Simulation summary

Measurements on undoped BaSrZnWO6 (Fm-3m) find a band gap of 3.5 eV (powder, 295 K, diffuse reflectance).
Task: estimate the HSE06 hybrid DFT result for a random substitutional alloy of BaSrZnWO<sub>6</sub> in Fm-3m (remark: The cell didn't keep the structure that is given, since the atoms of one kind of site moved 0.11 Å together, so its values are those of a distorted form).
Answer: calculated E<sub>g</sub> (with SOC) 4.44 eV and calculated minimum direct energy gap 4.60 eV

Task: estimate the r2SCAN+rVV10 with HSE06 band edges result for a Hg interstitial (Hg<sub>i</sub>) in mercury(II) hydroxide nitrate in P2<sub>1</sub>/c (remark: further charges may be stable).
Answer: ZPL energy for hole capture by the 0 charge state 2.00 eV, Franck–Condon relaxation energy on hole trapping by the 0 charge state 0.97 eV, avg. phonon energy (h⁺ capture at q = 0) 49 meV, classical NMP hole-capture barrier (initial charge state 0) 0.27 eV, luminescence band maximum for radiative capture of a hole by the defect with charge 0 1.03 eV and full width at half maximum of the emission band at 300 K for hole capture at charge 0 0.60 eV

Q: What does r2SCAN+rVV10 give for copper antimony disulfide in Pnma?
A: The calculated monolayer bandgap E<sub>g</sub> is 1.12 eV, the calculated minimum vertical band gap of the free-standing layer is 1.33 eV and the calculated monolayer bandgap with SOC is 1.08 eV.

Q: What does r2SCAN with HSE06 band edges give for a S vacancy (VS) in calcium thiogallate in Fddd (site 32h at 0.0 0.25 0.67, in the growth that favours it most) (remark: further charges may be stable)?
A: The defect formation energy with E<sub>F</sub> halfway between the VBM and CBM is 1.90 eV.